DFT results

| Crystal | Space group | System | Method | Cell volume per atom [Å^3/atom] | observed |
|---|---|---|---|---|---|
| LaIrCu | Imma | - | GGA-PBEsol | 18 | - |
| TaTiW4 | C2/m | - | PET-MAD-S 1.6 (machine-learned potential) | 16 | - |
| Mg2GdAg | I4/mmm | - | HSEsol | 22 | - |
| HfTa3Nb3C7 | R3m | at 7.5 GPa | r²SCAN | 11 | - |
| TaP | I41md | -1% uniaxial strain along [001] | r²SCAN | 16 | - |
| FrKAlAgCl6 | F-43m | - | TM | 26 | - |
| Sr2TiBiS6 | R-3 | - | MACE-MPA-0 (machine-learned potential) | 25 | - |
| BaMnNiAs2 | I-4m2 | spins parallel | r²SCAN | 21 | - |
| GaAl2P3 | Cc | +1% uniaxial strain along [100] | DFT-LDA | 20 | - |
| K3TaSeTe3 | Cmc21 | Cm order with 39% unlike pairs | SevenNet-0 (machine-learned potential) | 38 | - |
| Co2PtCu | Pmmm | - | SOGGA | 12 | - |
| Fe8Co4GaGe3 | P-43m | - | GGA-PBEsol | 11 | - |
| Sn5C4Si | Cm | - | GGA-PBEsol | 18 | - |
| BaZrN2 | R-3m | +1.6% biaxial strain in the (10-10) plane | r²SCAN | 16 | - |
| Hf3Ir4Si4 | Immm | - | SevenNet-l3i5 (machine-learned potential) | 16 | - |
| Zn2SbTi3O8 | R-3m | - | r²SCAN | 11 | - |
| Ca3VN3 | Cmcm | - | GGA-PBEsol | 15 | volume = 16.04 Å³/atom (diffraction) |
| HfTe5 | Cmcm | - | r2SCAN+D3(BJ) | 33 | volume = 32.95 Å³/atom (diffraction) |
| CsNa2As | R-3m | - | mBEEF | 35 | - |
| SrCdCr2O8 | I-4m2 | - | HSE | 14 | - |
| Sr2SeTe | P4/nmm | - | PET-OMAD-S (machine-learned potential) | 38 | - |
| Li2ZnBr2I2 | P1 | - | HSE | 32 | - |
| NbNiSi3 | Cmmm | - | r2SCAN+rVV10 | 14 | - |
| Ag2SnSTe2 | P3m1 | - | GGA-PBEsol | 23 | - |
| MnCo2Pd8 | C2/m | - | MACE-MPA-0 (machine-learned potential) | 15 | - |
| Mg4Sn3 | Immm | at 1.5 GPa | DFT-LDA | 22 | - |
| Al2GeTe | I-42d | at 4 GPa | r²SCAN | 25 | - |
| Ru2CoPt4Cu | P4/mmm | - | PET-OMat-S (machine-learned potential) | 14 | - |
| TiTaS2Se2 | C2/m | - | rev-vdW-DF2 | 20 | - |
| Ti3Ga3Al2 | Pmmm | - | HSE | 16 | - |
| HgSe | Pnma | - | r2SCAN+rVV10 | 27 | HgSe (F-43m): volume = 28.07 Å³/atom (diffraction) |
| Ga8Pb | I4/mmm | - | HSE | 20 | - |